Simulation summary

| formula | space group | theory | estimated Ce³⁺ Stokes shift [eV] | estimated spectral width of each of the two luminescence bands of trivalent cerium at 300 K [meV] |
|---|---|---|---|---|
| Y3GaO6 | Cmc21, no. 36 | an estimate of Ce³⁺'s light (r2SCAN+U ΔSCF and a learned potential's force constants) | 0.45 | 283 |
| RaLaAlO4 | P212121 | an estimate of Ce³⁺'s light (r2SCAN+U ΔSCF and a learned potential's force constants) | 0.28 | 213 |
| aragonite-type BaCO3 | - | an estimate of Ce³⁺'s light (r2SCAN+U ΔSCF and a learned potential's force constants) | 0.34 | 230 |
| α-BaZr(PO4)2 | C2/m, no. 12 | an estimate of Ce³⁺'s light (r2SCAN+U ΔSCF and a learned potential's force constants) | 0.11 | 133 |
| K3GdI6 | C2, no. 5 | an estimate of Ce³⁺'s light (r2SCAN+U ΔSCF and a learned potential's force constants) | 0.08 | 111 |
| Ca6HfO8 | Fm-3m, no. 225 | an estimate of Ce³⁺'s light (PBEsol ΔSCF and a learned potential's force constants) | 0.27 | 216 |
| Ca4ZnO5 | R-3m, no. 166 | an estimate of Ce³⁺'s light (PBEsol ΔSCF and a learned potential's force constants) | 0.26 | 220 |
| Y2Si3O3N4 | P-421m, no. 113 | an estimate of Ce³⁺'s light (r2SCAN+U ΔSCF and a learned potential's force constants) | 0.23 | 207 |
| Ca4NF5 | Immm, no. 71 | an estimate of Ce³⁺'s light (PBEsol ΔSCF and a learned potential's force constants) | 0.50 | 287 |
| SrAlSiN3 | Cc | an estimate of Ce³⁺'s light (r2SCAN+U ΔSCF and a learned potential's force constants) | 0.53 | 288 |
| Ca3PI3 | I4132 | an estimate of Ce³⁺'s light (r2SCAN+U ΔSCF and a learned potential's force constants) | 0.17 | 160 |
| CaGd4O7 | P-1 | an estimate of Ce³⁺'s light (PBEsol ΔSCF and a learned potential's force constants) | 0.31 | 233 |
| Sr3Ga3Ge2SbO14 | P321, no. 150 | an estimate of Ce³⁺'s light (PBEsol ΔSCF and a learned potential's force constants) | 0.51 | 298 |
| Sr3Ga2N4 | Pnna | an estimate of Ce³⁺'s light (PBEsol ΔSCF and a learned potential's force constants) | 0.24 | 200 |
| LaMg2PN4 | I-42m, no. 121 | an estimate of Ce³⁺'s light (PBEsol ΔSCF and a learned potential's force constants) | 0.20 | 187 |
| BaAlF5 | P212121 | an estimate of Ce³⁺'s light (r2SCAN+U ΔSCF and a learned potential's force constants) | 0.49 | 274 |
| yavapaiite-type BaSn(PO4)2 | - | an estimate of Ce³⁺'s light (r2SCAN+U ΔSCF and a learned potential's force constants) | 0.10 | 124 |
| Ca7NbSi4O17F | Pc | an estimate of Ce³⁺'s light (r2SCAN+U ΔSCF and a learned potential's force constants) | 0.95 | 416 |
| Gd2ZrO5 | Cmcm | an estimate of Ce³⁺'s light (PBEsol ΔSCF and a learned potential's force constants) | 0.16 | 176 |
| M'-type GdTaO4 | - | an estimate of Ce³⁺'s light (PBEsol ΔSCF and a learned potential's force constants) | 0.31 | 253 |
| Gd2GeB2O8 | Pbcn | an estimate of Ce³⁺'s light (r2SCAN+U ΔSCF and a learned potential's force constants) | 0.44 | 272 |
| La4Al6O15 | C2/c, no. 15 | an estimate of Ce³⁺'s light (r2SCAN+U ΔSCF and a learned potential's force constants) | 0.29 | 218 |
| Sr3Ta2O8 | C2/c | an estimate of Ce³⁺'s light (r2SCAN+U ΔSCF and a learned potential's force constants) | 0.49 | 292 |
| Lu4Hf3O12 | P-1, no. 2 | an estimate of Ce³⁺'s light (r2SCAN+U ΔSCF and a learned potential's force constants) | 0.34 | 250 |